Calculated properties

According to DFT-r2SCAN, Al1 B1 Be1 O4 (space group I212121) has a volume of 7.9 Å³ per atom.

According to DFT-r2SCAN, Ti3Ta6C7Br2 (space group P3m1) has a volume of 13.2 Å³ per atom.

According to r2SCAN+rVV10, Br1 Cs1 I2 Sn1 (space group Pnma) has a volume of 43.1 Å³ per atom.

According to DFT-r2SCAN, F6 Ti1 V1 (space group Fm-3m) has a volume of 14.7 Å³ per atom.

According to DFT-r2SCAN, Bi1 Pb1 Pd3 S2 (space group R-3m) has a volume of 21.3 Å³ per atom.

At the r2SCAN+rVV10 level, I1 Ir1 Se1 (space group P3m1) shows a volume of 24.4 Å³ per atom.

At the DFT-PBE level, LuPdAl (space group P-62m) shows a volume of 19.3 Å³ per atom.

At the DFT-r2SCAN level, Gd1 Tl1 Zn1 (space group P63/mmc) shows a volume of 23.2 Å³ per atom.

According to r2SCAN+U, Mn2 Na1 O4 (space group C2/m) has a volume of 10.1 Å³ per atom.

According to DFT-r2SCAN, Be1 Mn1 Si1 (space group P4/nmm) has a volume of 11.2 Å³ per atom.

According to r2SCAN+rVV10, rhombohedral chromium(III) sulfide (space group R-3) has a volume of 16.9 Å³ per atom.

At the DFT-r2SCAN level, Fe3 Li4 Ni1 O8 (space group C2) shows a volume of 8.7 Å³ per atom.

According to r2SCAN+rVV10, Ga1 S1 Si1 (space group R-3m) has a volume of 21.3 Å³ per atom.

At the DFT-r2SCAN level, Cs2 Mn1 Te2 (space group Ibam) shows a volume of 44.3 Å³ per atom. Experiment gives it a volume of 43.20 Å³/atom (diffraction).

At the DFT-r2SCAN level, Bi2 Cd1 Eu1 (space group I4/mmm) shows a volume of 30.1 Å³ per atom.

According to DFT-r2SCAN, KCu2VO4 (space group I-42m) (no spin) has a volume of 12.6 Å³ per atom.

At the r2SCAN+U level, Mn2OF3 (space group Cmcm) shows a volume of 11.9 Å³ per atom.

According to r2SCAN+D4, I1 La1 Te1 (space group Pmmn) has a volume of 43.9 Å³ per atom.

According to r2SCAN+U+rVV10, Br13 Mn7 (space group P1) has a volume of 27.0 Å³ per atom.

According to DFT-HSE06, perovskite CaCrO3 has a volume of 10.4 Å³ per atom.

According to DFT-r2SCAN, Bi1 Ca1 F6 Rb1 (space group P-6) has a volume of 14.5 Å³ per atom.

At the r2SCAN+rVV10 level, Ca1 Li3 Mn1 N3 (space group R-3) shows a volume of 10.7 Å³ per atom.

According to DFT-r2SCAN, β-boron oxide (space group Cmc21) has a volume of 7.5 Å³ per atom. Experiment gives B2O3 (P3121) a volume of 9.05 Å³/atom (diffraction).

According to HSE06+D3, silver bismuth tetraiodide (space group P2/m) has a volume of 35.4 Å³ per atom.

According to r2SCAN+rVV10, Ca1 P2 Si1 (space group I-42d) has a volume of 21.4 Å³ per atom.

At the DFT-r2SCAN level, As2 Mg3 Na3 P1 (space group P4/nmm) shows a volume of 22.3 Å³ per atom.

According to DFT-r2SCAN, TaBeB4 (space group Cmmm) has a volume of 8.1 Å³ per atom.

At the DFT-r2SCAN level, ZrCdZn (space group P63/mmc) shows a volume of 19.1 Å³ per atom.

At the r2SCAN+U level, Mn1 O5 S1 (space group Pnma) shows a volume of 10.8 Å³ per atom.

According to DFT-r2SCAN, Li7 N4 Nb1 (space group I-42m) has a volume of 9.8 Å³ per atom. Experimentally, Li7 N4 Nb1 (Pa-3) has a volume of 9.89 Å³/atom (diffraction).

At the DFT-r2SCAN level, B1 La3 Pb1 (space group Pm-3m) shows a volume of 30.6 Å³ per atom.

At the DFT-r2SCAN level, K2Hf3ZrO9 (space group C2/m) shows a volume of 15.7 Å³ per atom.